Computed values

Task: estimate the SevenNet-0 (machine-learned potential) result for KLi2AuO2 (I4mm) (+1% uniaxial strain along [110]).
Answer: volume 15.3 Å³ per atom

Q: What does PET-OMat-S+D3(BJ) (machine-learned potential) give for Mo<sub>2</sub>W<sub>2</sub>S<sub>5</sub>Te<sub>3</sub> (Cm) (biaxial ε<sub>∥</sub> = +1.5%, (010) plane)?
A: The volume is 21.4 Å³ per atom.

Q: What does DFT (PBE) give for In7GaAsSb7 (R3m) (+1.2% uniaxial strain along [0001])?
A: The volume is 35.2 Å³ per atom.

Q: What does PET-MAD-S 1.6 (machine-learned potential) give for In<sub>2</sub>Au<sub>4</sub>Rb (I4/mcm)?
A: The volume is 24.0 Å³ per atom.
As measured, In2Au4Rb (I4/mcm) has a volume of 23.06 Å³/atom (293 K, diffraction).

Task: estimate the DFT (PBEsol) result for ordered Hf<sub>0.75</sub>Zr<sub>0.25</sub>S<sub>2</sub> (P-42m).
Answer: volume 19.7 Å³ per atom

Q: What does DFT (PBEsol) give for ScLuSi<sub>2</sub>O<sub>7</sub> (C2)?
A: The volume is 11.9 Å³ per atom.

Q: What does PET-OMat-S (machine-learned potential) give for FeNi (P4/nmm) (biaxial ε<sub>∥</sub> = -1%, (110) plane)?
A: The volume is 11.1 Å³ per atom.
Measurements on unstrained FeNi (P4/mmm) find a volume of 11.49 Å³/atom (diffraction).

Task: estimate the GFN1-xTB (tight binding) result for HfGeSi<sub>4</sub>N<sub>8</sub> (I-4).
Answer: volume 11.3 Å³ per atom

Task: estimate the CHGNet 0.3.0 (machine-learned potential) result for hexagonal close-packed Ru (biaxial ε<sub>∥</sub> = +1%, (0001) plane).
Answer: volume 14.1 Å³ per atom
Experiment gives unstrained Ru (P63/mmc) a volume of 13.55 Å³/atom (diffraction).

Task: estimate the SevenNet-l3i5 (machine-learned potential) result for ScLuLa<sub>2</sub>O<sub>6</sub> (P-6m2).
Answer: volume 15.7 Å³ per atom

Q: What does r2SCAN meta-GGA give for B<sub>5</sub>AlP<sub>4</sub>As<sub>2</sub> (Cm)?
A: The volume is 13.7 Å³ per atom.

Q: What does DFT (PBE) give for Co<sub>11</sub>Sr<sub>3</sub>B<sub>4</sub> (P6/mmm)?
A: The volume is 12.6 Å³ per atom.

Task: estimate the r2SCAN meta-GGA result for WHfO<sub>5</sub> (Pmn2<sub>1</sub>) (at a pressure of 8 GPa).
Answer: volume 13.6 Å³ per atom

Task: estimate the DFT (PBEsol) result for Ru3CoAl6 (P3m1).
Answer: volume 14.8 Å³ per atom

Task: estimate the PBE+D3(BJ) result for V<sub>2</sub>O<sub>5</sub> (C2/m).
Answer: volume 11.8 Å³ per atom
Experiment gives V2O5 (C2/m) a volume of 12.42 Å³/atom (diffraction).

Q: What does DFT (PBE) give for NbAlPb<sub>2</sub>O<sub>6</sub> (P4/mmm) (biaxial ε<sub>∥</sub> = -1%, (100) plane)?
A: The volume is 12.4 Å³ per atom.